Computed values

wolframite-type magnesium molybdate
functional: DFT-r2SCAN
remark: of the electrons alone, at long wavelengths
RI: 2.11
birefringence magnitude: 0.264
lab value: MgMoO4 (C2/m): refractive index 1.82 (powder, at 589 nm, least principal value, grain immersion in white light)